Calculated properties

r2SCAN predicts that GdTaO4 (P2/c) has a paramagnetic Curie–Weiss temperature of -4.8 K. As measured, GdTaO4 (C2/c) has a Curie-Weiss temperature of -2.77 K (fitted from 50 to 300 K, by magnetic susceptibility, on a polycrystal).
r2SCAN gives Ho$_{6}$Ni$_{2}$Sn (Immm, #71) a ρλ figure of merit along the worst transport axis of 39.6 ×10⁻¹⁶ Ω m².